Calculations on Hf3PtS8 [P2/m, no. 10] with PBE+D3(BJ) yield a calculated E_g of 0.90 eV.
Calculations on Na2H4NiSe2O10 [P-1, no. 2] (biaxially strained by +2% in the (100) plane, cell otherwise fixed) with mBJ yield a calculated E_g of 5.16 eV.
With DFT-LDA, we obtain for a sheet of Ge2PBr (-1.2% biaxial strain in its plane) a calculated E_g of 1.20 eV.
Calculations on Sn4Ge3Si5 [Cm] (+1% biaxial strain in the (100) plane) with DFT (PBEsol) yield a calculated E_g of 0.00 eV.
With AM05, we obtain for WHfS3Te [P3m1, no. 156] (at 2 GPa) a calculated E_g of 0.00 eV.
With HSE06@PBE, we obtain for diyttrium trichloride [C2/m, no. 12] (biaxially strained by +2.4% in the (001) plane) a calculated E_g of 1.20 eV. Experimentally, Y2Cl3 (C2/m) has an optical gap of 1.14 eV (at room temperature, from optical reflectance, on a pressed powder).
With r2SCAN meta-GGA, we obtain for Ga3Al3As5Sb [P3m1] (+3% biaxial strain in the (10-10) plane) a calculated E_g of 0.00 eV.
Calculations on Ta3VO10 [Amm2, no. 38] with PBEsol0 yield a calculated E_g of 3.91 eV.